formula, symmetry, system, observed, functional, remark, volume [Å³ per atom]
α-IrV, -, +2.4% uniaxial strain parallel to [010], unstrained IrV (Cmmm): volume 13.67 Å³/atom (diffraction), HSE12s, -, 13
VGe2 (vanadium digermanide), Fddd, -, -, HSEsol+SOC, -, 14
AgCu5, P-62m, -, -, DFT-r2SCAN, -, 12
CdLa2, Cmcm, -, -, HSEsol, -, 32
Ge2MgPtSr, I-4m2, under biaxial strain of +0.75% in the (001) plane, -, DFT-r2SCAN, -, 21
Hg2Mg3Te6Zn, P3m1, -, -, DFT-PBEsol, -, 33
IrO3 (iridium trioxide), R-3c, -, -, DFT-PBEsol, -, 11
Au3GaSb2, I4/mmm, -, -, SG4, -, 22
AlIn3N2PAs, P1, -1% uniaxial strain along [001], -, DFT-r2SCAN, -, 19
RuB, Immm, -, -, DFT-r2SCAN, -, 10
Al2AsGa3Sb4, R3m, -0.8% uniaxial strain parallel to [0001], -, DFT-r2SCAN, -, 28
MgZnTe2, I-42d, -1% biaxial strain in the (110) plane, -, DFT-HSE06, -, 31
C4Ca3Co, C2/m, -, -, DFT-r2SCAN, -, 15
YSeF (yttrium fluoroselenide), P4/nmm, -, YSeF (Pnma): volume 21.28 Å³/atom (diffraction), mBEEF, -, 18
Al3Si2Y3Zn, P-62m, -, -, DFT-HSE06, -, 20
CrHf2N2Zr, Amm2, -, -, DFT-PBEsol, -, 14
Mo4NbRu, P3m1, -, -, DFT-HSE06, -, 15
N2SeTh2, P-3m1, -1% uniaxial strain parallel to [1-100], -, DFT-r2SCAN, -, 20
Zr2C, P-3m1, -, -, DFT-r2SCAN, -, 17
AlCuGa, P4/nmm, -, -, rVV10, -, 17
SeSn3Te3Zn, Amm2, -, -, DFT-HSE06, -, 31
MgZn2SeTe2, P3m1, +1.2% uniaxial strain along [0001], -, DFT-r2SCAN, -, 28
Co2FePd, P4mm, -, -, DFT-PBEsol, -, 12
Au3RbSi, R3m, -, -, optB88-vdW, -, 24
AgHg2InS4, I-42m, -, -, DFT-HSE06, -, 25
Ba2FeTaO6 (barium iron tantalate), Fm-3m, -, -, CHGNet 0.3.0 (machine-learned potential), not the ground state, 14
Li2HgSnSSe3, Cm, -, -, PET-OMAD-S (machine-learned potential), -, 25
AuZn, R-3m, 2/2 superlattice, AuZn (Pm-3m): volume 16.23 Å³/atom (diffraction), DFT-r2SCAN, -, 16
As2BaGeO8, C2/m, -, -, SevenNet-l3i5+D3(BJ) (machine-learned potential), -, 14
InPd2Ti, P4/mmm, -, -, vdW-DF-cx, -, 17
BFSe, Amm2, -, -, r²SCAN+D4, -, 20
C3Si2Zr, Imm2, +3% uniaxial strain parallel to [010], -, DFT-PBEsol, -, 12